| formula | symmetry | case | theory | result | experiment |
|---|---|---|---|---|---|
| Hf3ZrGa2 | Fmm2 | - | r2SCAN | average bond length from Hf to its 5 closest atoms 2.867 Å | - |
| SnSiO4 | C2 | - | PBE | volume per atom 19.3 Å^3/atom | - |
| wurtzite CdTe | - | (11-20) facet, 14.0 Å thin film | HSE06@PBE | calculated lowest direct bandgap 1.910 eV | CdTe (P63mc): band gap 1.47 eV (film, UV-Vis absorption) |
| W | Im-3m | Fe_{W}, site fraction 1/32 | PBEsol | a 3.146 Å; mean distance between the dopant and its 8 nearest neighbours 2.708 Å; relative change in mean atomic volume -0.717 % | - |
| In2Ga2AlP5 | Cm | - | PBEsol | m_e* 0.11 mₑ | - |
| trigonal Ti2C | R-3m | (11-20) facet, 7.7 Å thin film | PBEsol | vacuum work function 2.60 eV | - |
| ThPdSn | F-43m | - | r2SCAN | a 6.779 Å | - |
| Ruddlesden-Popper Sr2MnO4 | - | neutral Mn_{Sr}, supercell size: 28 atoms | revTPSS | calculated maximum bandgap in the neighbourhood of the Fermi energy 0.285 eV; calculated E_LUMO − E_HOMO 0.031 eV | - |